{"formula": "B₂NP", "sg": "P-4m2, No. 115", "xc": "DFT (r2SCAN)", "electron band mass [m0]": 0.31}
{"formula": "Hf₂SnPtSe₈", "sg": "P2/m, No. 10", "case": "ε_[100] = -2.4%, uniaxial", "xc": "r²SCAN+D3(BJ)", "lattice parameter a [Å]": 6.310, "unit-cell edge length b [Å]": 3.771, "lattice constant c [Å]": 12.41, "theoretical density [g/cc]": 7.329, "mean nearest-neighbour distance [Å]": 2.619, "distance from selenium to the closest atom in its first coordination shell [Å]": 2.544}
{"formula": "KCsS", "sg": "P6₃/mmc, No. 194", "xc": "hybrid DFT (HSE06)", "average volume per atom [Å^3/atom]": 35.3}
{"formula": "ZrTaAlC", "sg": "P-6m2", "xc": "SCAN+rVV10", "remark": "doubtful: it includes the strain energy of another functional's geometry", "formation energy [eV per atom]": -0.67}
{"formula": "ordered HgS₀.₇₅Se₀.₂₅", "sg": "I4/mmm, No. 139", "xc": "vdW-DF-C09", "average DOS within approximately ±0.2 eV of the Fermi level [states/eV per atom]": 0.435, "Voigt–Reuss–Hill shear modulus [GPa]": 25.95, "aggregate Young's modulus Y (VRH) [GPa]": 71.35, "C33 [GPa]": 158.0, "C44 [GPa]": 17.60, "transverse sound velocity v_t of the polycrystalline aggregate [km s⁻¹]": 1.625}
{"formula": "K₂ScH₅", "sg": "P4/mmm, No. 123", "xc": "DD-RSH-CAM", "calculated E_g (direct) [eV]": 5.877}
{"formula": "RbAu₃Si", "sg": "R3m, No. 160", "xc": "DFT-LDA", "average volume per atom [Å^3/atom]": 22.1}
{"formula": "CsYIn₂I₄Br₂", "sg": "P1, No. 1", "case": "ε_[001] = -1%, uniaxial", "xc": "GW (G0W0 from r²SCAN)", "calculated VBM–CBM gap [eV]": 3.92}
{"formula": "CsBrF2", "sg": "P63/mmc", "xc": "DFT-LDA", "m_h* (harmonic average over directions) [m0]": 2.668, "C11 [GPa]": 28.05, "C12 [GPa]": 19.24, "C13 [GPa]": 14.86, "C33 [GPa]": 13.75}
{"formula": "ordered Ge₀.₄Si₀.₆", "sg": "R-3m, No. 166", "xc": "DFT (r2SCAN)", "formation energy [eV per atom]": 0.01}
{"formula": "LaNi2Si", "sg": "Pmmn", "xc": "hybrid DFT (HSE06)", "average DOS within approximately ±0.2 eV of the Fermi level [states/eV per atom]": 0.673}
{"formula": "LiNbIrTl", "sg": "F-43m, No. 216", "xc": "DFT (r2SCAN)", "m_h* (harmonic average over directions) [m0]": 0.289}
{"formula": "CsErS₂", "sg": "R-3m, No. 166", "xc": "PBEsol+U", "total magnetic moment per atom [μB per atom]": 0.75}
{"formula": "ScZrIr2", "sg": "Fm-3m", "xc": "hybrid DFT (HSE06)", "calculated VBM–CBM gap [eV]": 0.00}
{"formula": "scandium aluminate (ScAlO₃)", "sg": "P2₁/m, No. 11", "case": "biaxial ε_∥ = +3%, (100) plane", "observed": "unstrained ScAlO3 (Pnma): volume = 9.30 Å³/atom (293 K, diffraction)", "xc": "rigid-ion Morse (force field)", "average volume per atom [Å^3/atom]": 11.9}
{"formula": "ScCdNi₄", "sg": "F-43m, No. 216", "case": "ε_[001] = -2%, uniaxial", "xc": "DFT (PBEsol)", "average DOS within approximately ±0.2 eV of the Fermi level [states/eV per atom]": 0.682, "energy relative to the unstrained structure [meV per atom]": 2.891, "axial stress under uniaxial loading (tensile positive) [GPa]": -3.591}